{"compound": "monoclinic Ir4PbS8", "space_group": "C2, monoclinic", "method": "r²SCAN", "theoretical direct band gap [eV]": 0.74, "theoretical SOC-corrected band gap [eV]": 0.00}
{"compound": "monoclinic CI2N2Sr2", "space_group": "C2/m, monoclinic", "method": "HSE", "theoretical direct band gap [eV]": 5.22, "theoretical SOC-corrected band gap [eV]": 4.84, "theoretical lowest direct bandgap including spin-orbit interaction [eV]": 4.97}
{"compound": "monoclinic S6SnSr5", "space_group": "C2/m, monoclinic", "method": "HSE", "theoretical direct band gap [eV]": 3.07, "theoretical SOC-corrected band gap [eV]": 2.78, "theoretical lowest direct bandgap including spin-orbit interaction [eV]": 3.06}
{"compound": "tetragonal Br4Cl2K2Mn", "space_group": "I4/mmm, tetragonal", "method": "HSE", "theoretical direct band gap [eV]": 1.13}
{"compound": "monoclinic BBiPbS4", "space_group": "P2_1, monoclinic", "method": "HSE", "theoretical direct band gap [eV]": 2.82, "theoretical SOC-corrected band gap [eV]": 2.14, "theoretical lowest direct bandgap including spin-orbit interaction [eV]": 2.26}
{"compound": "triclinic In2O5P", "space_group": "P-1, triclinic", "method": "GW (G0W0 from r²SCAN)", "theoretical direct band gap [eV]": 4.26, "VBM quasiparticle weight Z": 0.80, "quasiparticle weight at the conduction band minimum": 0.82, "theoretical SOC-corrected band gap [eV]": 4.07, "theoretical lowest direct bandgap including spin-orbit interaction [eV]": 4.27}
{"compound": "rhombohedral Br6K4Mg", "space_group": "R-3c, rhombohedral", "method": "r²SCAN+rVV10", "theoretical direct band gap [eV]": 4.86}
{"compound": "hexagonal LaAu3(CN)6·3H2O", "space_group": "P6_3/mcm, hexagonal", "method": "HSE", "theoretical direct band gap [eV]": 2.34, "theoretical SOC-corrected band gap [eV]": 2.02, "theoretical lowest direct bandgap including spin-orbit interaction [eV]": 2.02}
{"compound": "antifluorite dilithium telluride", "method": "GW (G0W0 from r²SCAN)", "theoretical direct band gap [eV]": 4.95, "VBM quasiparticle weight Z": 0.79, "quasiparticle weight at the conduction band minimum": 0.82, "theoretical SOC-corrected band gap [eV]": 3.92, "theoretical lowest direct bandgap including spin-orbit interaction [eV]": 4.69}
{"compound": "eulytine (bismuth orthosilicate)", "method": "HSE", "theoretical direct band gap [eV]": 5.40, "theoretical SOC-corrected band gap [eV]": 4.73, "theoretical lowest direct bandgap including spin-orbit interaction [eV]": 4.79, "lab value": "optical gap 4.35 eV (single crystal, transmission cut-off wavelength)"}
{"compound": "triclinic GaNaO8Si3", "space_group": "P-1, triclinic", "method": "HSE", "theoretical direct band gap [eV]": 6.50, "theoretical SOC-corrected band gap [eV]": 6.48}
{"compound": "orthorhombic Sc2Se2Te", "space_group": "Immm, orthorhombic", "method": "HSE", "theoretical direct band gap [eV]": 2.06, "theoretical SOC-corrected band gap [eV]": 1.16, "theoretical lowest direct bandgap including spin-orbit interaction [eV]": 1.94}
{"compound": "triclinic CaO14P4V2", "space_group": "P-1, triclinic", "method": "HSE", "theoretical direct band gap [eV]": 3.14}
{"compound": "Rb2TiSeS2", "space_group": "Cmcm", "method": "HSE", "theoretical direct band gap [eV]": 2.03, "theoretical SOC-corrected band gap [eV]": 2.03}
{"compound": "Ge3Si13", "space_group": "P1", "method": "r²SCAN", "theoretical direct band gap [eV]": 1.06}
{"compound": "triclinic C10H12CoNO7P", "space_group": "P-1, triclinic", "method": "r²SCAN+rVV10", "theoretical direct band gap [eV]": 1.03}
{"compound": "monoclinic B5Na3O8S", "space_group": "P2_1/c, monoclinic", "method": "HSE", "theoretical direct band gap [eV]": 5.28, "theoretical SOC-corrected band gap [eV]": 5.21}
{"compound": "rhombohedral F4SeY2", "space_group": "R-3m, rhombohedral", "method": "HSE", "theoretical direct band gap [eV]": 4.26, "theoretical SOC-corrected band gap [eV]": 4.12, "theoretical lowest direct bandgap including spin-orbit interaction [eV]": 4.12}
{"compound": "monoclinic AcIrLiO5", "space_group": "C2/c, monoclinic", "method": "HSE", "theoretical direct band gap [eV]": 1.76}
{"compound": "monoclinic Ca2MoO6Y", "space_group": "C2/m, monoclinic", "method": "r²SCAN+U", "theoretical direct band gap [eV]": 1.34}
{"compound": "FeTi3S6", "space_group": "P-31c", "method": "HSE", "theoretical direct band gap [eV]": 1.07}
{"compound": "Rb3Se2S", "space_group": "P-62m", "method": "r²SCAN+rVV10", "theoretical direct band gap [eV]": 1.49}
{"compound": "trigonal Ba4Mn2NaO9", "space_group": "P321, trigonal", "method": "HSE", "theoretical direct band gap [eV]": 0.21}
{"compound": "monoclinic FeTaTe2", "space_group": "Cm, monoclinic", "method": "HSE", "theoretical direct band gap [eV]": 0.24}
{"compound": "monoclinic Cs3GaS3", "space_group": "C2/m, monoclinic", "method": "HSE", "theoretical direct band gap [eV]": 3.76, "theoretical SOC-corrected band gap [eV]": 3.76}
{"compound": "monoclinic GeInS4Y", "space_group": "P2_1, monoclinic", "method": "HSE", "theoretical direct band gap [eV]": 2.19, "theoretical SOC-corrected band gap [eV]": 2.14}
{"compound": "tetragonal BiO6Ra2Tl", "space_group": "I4/m, tetragonal", "method": "r²SCAN", "theoretical direct band gap [eV]": 0.12, "theoretical SOC-corrected band gap [eV]": 0.09}
{"compound": "Rb4PtP2", "space_group": "R-3m", "method": "r²SCAN+rVV10", "theoretical direct band gap [eV]": 0.58, "theoretical SOC-corrected band gap [eV]": 0.42}
{"compound": "orthorhombic CdCrF6Rb", "space_group": "Imma, orthorhombic", "method": "HSE", "theoretical direct band gap [eV]": 5.10}
{"compound": "orthorhombic antimony(III) selenide", "method": "HSE", "theoretical direct band gap [eV]": 0.89, "theoretical SOC-corrected band gap [eV]": 0.82, "theoretical lowest direct bandgap including spin-orbit interaction [eV]": 0.82, "lab value": "smallest direct gap 1.17 eV (orthorhombic, 298 K), band gap 1.2 eV (300 K)"}
{"compound": "monoclinic Gd2GeO5", "space_group": "C2/c, monoclinic", "method": "HSE", "theoretical direct band gap [eV]": 5.68}
{"compound": "triclinic C11H8CdClN3S", "space_group": "P-1, triclinic", "method": "HSE", "theoretical direct band gap [eV]": 3.69, "theoretical SOC-corrected band gap [eV]": 3.59}